Computed values

Q: What does HSE06 hybrid DFT give for orthorhombic RuSn4 (110) (Ccce) (slab thickness = 8.2 Å) (remark: doubtful)?
A: The density of states within about 0.2 eV of the Fermi level is 0.469 states/eV per atom.

Task: estimate the DD-r²SCANH result for orthorhombic Ca4MgTe3S2 (Imm2).
Answer: theoretical band gap 2.94 eV

Task: estimate the GAM result for tetragonal Pt8Ni (100) (I4/mmm) (slab thickness = 12.3 Å) (remark: doubtful: it includes the strain energy of another functional's geometry).
Answer: surface energy 1.81 J/m²

Q: What does HSE12s give for the neutral point defect V_Ni in tetragonal Ni2HfGe2 (I4/mmm) (25 atoms/cell)?
A: The density of states within about 0.4 eV of the Fermi level is 0.369 states/eV per atom.

Q: What does HSE06 hybrid DFT give for tetragonal Ca2B2SiO7 (P-421m)?
A: The lattice constant a is 7.096 Å and the lattice constant c is 4.817 Å.
When it is measured, a = 7.125, c = 4.818 Å (diffraction).

Task: estimate the r²SCAN+rVV10 result for the point defect Mn_Hf in tetragonal perovskite strontium hafnium oxide (1 in every 6 substituted) (remark: doubtful: it includes the strain energy of another functional's geometry).
Answer: substitution energy 5.18 eV

Q: What does r2SCAN meta-GGA give for the neutral point defect V_In (site 2 of 3) in cubic Au4In7Bi (P-43m) (24 atoms/cell)?
A: The density of states within about 0.4 eV of the Fermi level is 0.339 states/eV per atom.

Q: What does SOGGA give for the point defect Cr_Si in trigonal titanium disilicide (P3212) (1 in every 18 substituted) (remark: doubtful: it includes the strain energy of another functional's geometry)?
A: The substitution energy is 2.31 eV.

Task: estimate the vdW-DF-C09 result for monoclinic MgBiS2Br (100) (C2/m) (slab thickness = 12.6 Å).
Answer: theoretical smallest direct gap 1.370 eV

Task: estimate the HSEsol result for the (100) surface of Ca2MgPt2 (Immm) (6.4 Å film).
Answer: density of states within about 0.2 eV of the Fermi level 0.359 states/eV per atom

Task: estimate the SevenNet-0 (machine-learned potential) result for rhombohedral Ba2AuP (11-20) (R3m) (slab thickness = 11.4 Å).
Answer: surface energy 0.40 J/m²

Q: What does HSE06+D3(BJ) give for Li2IrI6 (P-31m) (remark: doubtful: a missing or small moment may come from starting with too little spin, or none)?
A: The theoretical band gap is 0.00 eV.

Task: estimate the r2SCAN meta-GGA result for tetragonal BaLa3 (110) (P4/mmm) (slab thickness = 5.2 Å).
Answer: surface energy 0.55 J/m²

Task: estimate the DFT-LDA result for the neutral point defect Al_Ru in rhombohedral Hf2RuAl3 (R-3m) (24-atom supercell, referenced to the pure elements) (remark: doubtful: it includes the strain energy of another functional's geometry).
Answer: defect formation energy 0.48 eV

Task: estimate the WC result for hexagonal CoMoP2 (10-10) (P63/mmc) (slab thickness = 14.2 Å).
Answer: work function 4.99 eV

Q: What does HSE06 hybrid DFT give for the point defect Pt_Nb in hexagonal Nb3S4 (P63/m) (1 in every 12 substituted)?
A: The density of states within about 0.4 eV of the Fermi level is 0.264 states/eV per atom.

Task: estimate the SevenNet-l3i5+D3(BJ) (machine-learned potential) result for orthorhombic La2OSe2 (Cmcm).
Answer: volume 24.1 Å³ per atom

Q: What does EAM (force field) give for cubic W3Au (Pm-3n)?
A: The volume is 17.1 Å³ per atom.

Task: estimate the DFT (PBEsol) result for triclinic Mn2CuAs2O8 (P-1).
Answer: elastic Debye temperature 344.6 K

Q: What does PET-OMat-S (machine-learned potential) give for orthorhombic Fe6CoPd5 (Immm)?
A: The lowest optical phonon at the zone centre (negative if imaginary) is 77.18 cm⁻¹.

Q: What does revTPSS give for chalcopyrite silver selenogallate (I-42d)?
A: The theoretical widest gap near the Fermi level is 0.500 eV and the theoretical gap between filled and empty levels is 0.500 eV.
Measurements on it find a band gap of 1.8 eV.

Task: estimate the DFT (PBEsol) result for a neutral Zn-on-Hg antisite in HgZn3S3Se (R3m) (32-atom cell, from the pure elements).
Answer: defect formation energy -1.31 eV

Q: What does r2SCAN meta-GGA give for a (100)-cut slab of YZnGa3 (approximately 8 Å thick, with Al on the outermost Ga sites) (remark: doubtful)?
A: The density of states within about 0.2 eV of the Fermi level is 0.296 states/eV per atom.

Task: estimate the HSE06 hybrid DFT result for SrCaIn2Al2Se8 (P422).
Answer: density 4.417 g/cm³, mean distance to the nearest neighbour 2.549 Å, lattice constant a 7.726 Å, lattice constant c 6.570 Å and mean distance from Se to its 2 nearest neighbours 2.503 Å

Q: What does HISS give for rhombohedral Au6AgSn8 (0001) (R-3) (slab thickness = 12.5 Å)?
A: The theoretical band gap is 0.00 eV.

Q: What does DFT (PBEsol) give for hexagonal MoNi2 (10-11) (P6/mmm) (slab thickness = 10.2 Å)?
A: The density of states within about 0.2 eV of the Fermi level is 1.009 states/eV per atom.

Task: estimate the rVV10 result for a free-standing 2D crystal of rhombohedral manganese disulphide (R-3m) (layer count 4).
Answer: mean distance to the nearest neighbour 2.352 Å, height between the outermost atoms 20.98 Å and mean spacing of the layers 6.104 Å

Task: estimate the r²SCAN+SOC result for the point defect Cd_In (site 3 of 5) in monoclinic Au4In5Sn3 (Cm) (1 in every 15 substituted) (remark: doubtful: it includes the strain energy of another functional's geometry).
Answer: substitution energy -0.02 eV

Q: What does DFT (PBEsol) give for a (10-10)-cut slab of Fe3Sn (approximately 9 Å thick, with Pb on the outermost Sn sites)?
A: The net moment is 1.67 μB per atom.

Q: What does PET-OMat-S (machine-learned potential) give for tetragonal LaMnFeSi2 (100) (I-4m2) (slab thickness = 5.9 Å)?
A: The surface energy is 1.55 J/m².

Q: What does mTASK give for hexagonal HfRh3Ge2 (P63/mmc)?
A: The density of states within about 0.4 eV of the Fermi level is 0.265 states/eV per atom.

Task: estimate the HSE06 hybrid DFT result for orthorhombic ordered Ta0.5Nb2.5Se12I (Cccm) (remark: doubtful: it includes the strain energy of another functional's geometry).
Answer: energy of mixing from Nb3Se12I and Ta3Se12I in the P4/mnc structure -4.084 meV/atom